Computed values

Sn4Se3S5 (P3m1) was studied in hybrid DFT (HSE06), where its calculated minimum direct band gap equals 1.79 eV. In the lab, SnS1.25Se0.75 (alloy, P-3m1) shows an optical gap of 1.71 eV (300 K, piezoreflectance).
Within DFT (r2SCAN), AgNi2AlO6 (C2/m) is found to have a calculated minimum direct band gap of 0.99 eV.
orthorhombic RbAu (Cmcm) was studied in hybrid DFT (HSE06), where its calculated minimum direct band gap equals 0.34 eV and its calculated E_gap with SO coupling equals 0.31 eV.
CdAl2SnN4 (Pc) was studied in hybrid DFT (HSE06), where its calculated minimum direct band gap equals 2.61 eV and its calculated E_gap with SO coupling equals 2.61 eV.